Computed values

When V4GaS8 (F-43m) (+2.4% uniaxial strain along [001], other dimensions held) is calculated with GGA-PBE, the largest spin moment on one atom is 1.214 μB, the energy relative to the unstrained cell is 3.668 meV/atom and the uniaxial stress, positive in tension is 2.779 GPa. In experiments on V4GaS8 (R3m), the ordered moment is 0.3 μB (for V, the larger of two sites' moments, at 1.5 K, by neutron diffraction, on a powder).

When Ca2TiMnO6 (P4/mmm) is calculated with r²SCAN (remark: not the ground state), the largest spin moment on one atom is 2.375 μB.

We ran PW91 on ZrVSe4 (P4/mmm) and found that its largest spin moment on one atom is 1.814 μB.

We ran GGA-PBEsol on SnFeGe (Ima2) (AFM, alternating (100) planes) and found that its largest spin moment on one atom is 0.005 μB.

We ran LDA on a sheet of MnSb2Se2Te2 and found that its largest spin moment on one atom is 4.179 μB.

When gadolinium oxybromide (GdOBr) (P4/nmm) ((001)-plane biaxial strain: -3%) is calculated with LDA, the largest spin moment on one atom is 6.872 μB.

We ran GGA-PBE on ZrNiSn (F-43m) (on the lattice of ZrPtSn) and found that its largest spin moment on one atom is 0.000 μB, its Poisson's ratio (Hill average) is 0.200, its longitudinal speed of sound in a polycrystal is 4.381 km/s, its transverse speed of sound in a polycrystal is 2.683 km/s and its elastic Debye temperature is 314.4 K. In the lab, unstrained ZrNiSn (F-43m) shows a Debye temperature of 398 K (from elastic constants, speeds of sound). In the lab, unstrained ZrNiSn (half-Heusler, F-43m) shows a Poisson's ratio of 0.249 (polycrystal, hot-pressed).

We ran HSE06 on manganese selenide (MnSe) (Fm-3m) (remark: not the ground state) and found that its largest spin moment on one atom is 4.473 μB.